Calculations on Cu2AlGaSe2Te2 in No. 5 with HSEsol+SOC yield a bulk modulus of 64 GPa.
Calculations on CaZrO3 in No. 63 with GGA-PBEsol yield a static dielectric constant of 27. Experiment gives CaZrO3 (Pnma) a static permittivity of 28 (ceramic, 293 K, at 5 GHz).
Calculations on 1T-TiSe2 (+3.6% uniaxial strain along [11-20], other dimensions held) with vdW-DF3-opt2 yield a calculated band gap of 0.0 eV. When unstrained TiSe2 (1T, normal state (1x1x1), P-3m1) is measured, the band gap is 0.08 eV (300 K, ARPES).
With r²SCAN, we obtain for B2NP in P3m1 (+3% biaxial strain in the (11-20) plane, other dimensions held) a mean distance to the nearest neighbour of 1.721 Å, a shortest distance from P to its first shell of neighbours of 1.866 Å and a longest distance from P to its first shell of neighbours of 2.041 Å.
With GGA-PBEsol, we obtain for InAl6N7 in No. 160 an elastic constant C13 of 84.65 GPa, an elastic constant C33 of 415.4 GPa, an elastic constant C44 of 83.26 GPa, a Poisson's ratio (Hill average) of 0.271, a Vickers hardness (empirical estimate) of 15.32 GPa and a longitudinal speed of sound in a polycrystal of 8.997 km/s.
Calculations on Mg2PbSiSb4 in No. 82 with GGA-PBEsol yield a calculated band gap of 0.2 eV.
With vdW-DF3-opt1, we obtain for TiAuAl2 in No. 123 a density of states within about 0.2 eV of the Fermi level of 0.484 states/eV per atom and a mean Fermi velocity of 4.845 10⁵ m/s.
Calculations on CaCN2 in No. 166 with PET-OMat-S (machine-learned potential) yield a volume of 15 Å³ per atom. In the lab, CaCN2 (R-3m) shows a volume of 14.54 Å³/atom (diffraction).